triclinic Cr3Sr2O8 (No. 2) by GW (G0W0 from r2SCAN) => calculated E_g^dir 1.07 eV, calculated band gap with SOC 1.05 eV, VBM splitting between the two spin channels 1.88 eV, energy separation between the spin-up and spin-down conduction band minima 1.50 eV, quasi-particle pole strength at the valence band top 0.64, quasiparticle weight at the conduction band minimum 0.65
trigonal AlFeNaH6 (No. 149) by r²SCAN => K/G 1.83, longitudinal wave velocity 6.19 km/s, S-wave velocity V_S 3.48 km/s, mean sound speed 3.87 km/s, Debye temperature 557 K, minimum lattice contribution to the thermal conductivity 1.7 W/mK
SnIrSe (P21/c) by r2SCAN shifted to the HSE06 gap => refractive index n for 589 nm light polarised almost normal to the a–b plane 4.36, refractive index at 589 nm for light polarized along b 4.97, index of refraction at 589 nm along a principal axis tilted 9° from a 5.06
trigonal BiSrNaCl6 (No. 163) by r2SCAN+rVV10 => effective mass of electrons in the (001) plane 2.8 mₑ, electron effective mass along c 8.0 mₑ
AgPd2F6 (C2/m) by r²SCAN => number of 4d electrons per silver atom in filled states 9.4, Ag 4d-band center vs. VBM (occupied states) -2.90 eV, number of 4d electrons per palladium atom in filled states 8.4, Pd 4d-band center vs. VBM (occupied states) -1.44 eV, number of 2p electrons per fluorine atom in filled states 5.6, F 2p-band center vs. VBM (occupied states) -4.57 eV
tetragonal Pd5NiS (No. 123) by r²SCAN => volume 14.8 Å3/atom
monoclinic ordered Sc3In1.5Ga0.5 (No. 11) by r²SCAN => number of 4s electrons per gallium atom in filled states 1.3, DOS-weighted average of E − E_F over occupied Ga 4s states -6.49 eV, number of 4p electrons per gallium atom in filled states 2.7, DOS-weighted average of E − E_F over occupied Ga 4p states -2.07 eV
SrCu4BiP2 (P4/mmm) by r²SCAN => average imaginary part of the interband relative permittivity (800–2500 nm) 25
cubic Tl2MgCa (No. 225) by r²SCAN => Ca 3d projected DOS at the Fermi level (states/eV per Ca atom) 0.13, Tl 6s projected DOS at the Fermi level (states/eV per Tl atom) 0.063, Tl 6p projected DOS at the Fermi level (states/eV per Tl atom) 0.25
tetragonal SnPd5Ca2Ge2 (No. 127) by r²SCAN => closest Pd–Ge contact distance 2.52 Å, closest Pd–Sn contact distance 2.81 Å, closest Ca–Ge contact distance 2.91 Å
hexagonal Al6Hf2Sc (No. 191) by r²SCAN => Fermi-level density of states g(E_F) in the presence of SOC 0.33 per eV per atom, SOC-corrected cohesive energy 4.61 eV atom⁻¹
monoclinic RuSc3C4 (No. 12) by r²SCAN => stiffness matrix element C46 1.8 GPa
SrSi7N10 (Pc) by r²SCAN => DOS effective mass m_d* of the conduction band 0.48 mₑ, 300 K effective density of conduction-band states N_C 8.2e+18 cm⁻³, CB1–CB2 separation 0.25 eV, effective hole mass 2.6 mₑ, effective hole mass for density of states calculations 3.3 mₑ, effective density of states in the valence band at 300 K 1.5e+20 cm⁻³
orthorhombic Zn6Ag6Y (No. 71) by r²SCAN => optical reflectivity R at 450 nm 60 %, optical reflectivity R at 550 nm 74 %, optical reflectivity R at 633 nm 76 %, optical reflectivity R at 650 nm 76 %
monoclinic AlAgTa (No. 11) by r²SCAN => imaginary dielectric function ε_2 (interband only) at 3 eV 16, imaginary dielectric function ε_2 (interband only) at 5 eV 10
orthorhombic Pd3Ti2 (No. 63) by r²SCAN => volume 15.4 Å3/atom; vs lab value: volume 15.33 Å³/atom (diffraction)